DFT results

## Rb2SnH5F (space group I4mm, no. 107), uniaxial strain ε = +0.75% along [100]
PET-OMat-S (machine-learned potential) results
cell volume per atom: 18.6 A^3/atom

## Sc3S2 (space group R-3m, no. 166), -4.5% equibiaxial strain in (10-10)
r²SCAN results
cell volume per atom: 18.6 A^3/atom

## MgSnC2N4 (space group R-3m, no. 166)
GW (G₀W₀@r2SCAN) results
calculated smallest direct gap: 3.394 eV

## Cs2PtI6 (space group Fm-3m, no. 225), -0.75% equibiaxial strain in (111)
GGA-PBEsol results
cell volume per atom: 39.5 A^3/atom
experiment: unstrained Cs2PtI6 (Fm-3m): volume = 40.73 Å³/atom (diffraction)

## Sr2B2O5 (space group Immm, no. 71)
PBEsol+D3 results
calculated energy gap: 3.27 eV

## TiPt2Al (space group Fm-3m)
PBEsol+DMFT results
largest lasting magnetic moment of any d shell in the paramagnetic regime: 0.170 μB
largest instantaneous d-electron local moment: 1.542 μB
quasiparticle mass enhancement 1/Z: 1.114

## In5AuSb6 (space group C222, no. 21)
WC results
calculated energy gap: 0.00 eV

## Zr2TiS6 (space group P-31m, no. 162), P-31m ordered phase, 33% dissimilar pairs
MACE-MPA-0 (machine-learned potential) results
remark: doubtful: it includes the strain energy of another functional's geometry
relative energy vs. the P-31m ordering with 67% heteroatomic pairs: 2.253 meV per atom

## CdMnS2 (space group Cm, no. 8), +1% biaxial (100) strain at constant perpendicular cell length
GGA-PBEsol results
remark: doubtful
direction-averaged hole mass m_h (harmonic mean): 0.646 m₀

## Cu2CdSnTe4 (space group I-42m, no. 121)
PET-OMAD-S (machine-learned potential) results
cell volume per atom: 29.6 A^3/atom

## Ag3AsO3 (space group R3c)
MACE-MPA-0 (machine-learned potential) results
incompressibility: 51 GPa

## Se (space group C2/c, no. 15)
rev-vdW-DF2 results
average of the 2 shortest interatomic distances from the Se site: 2.397 Å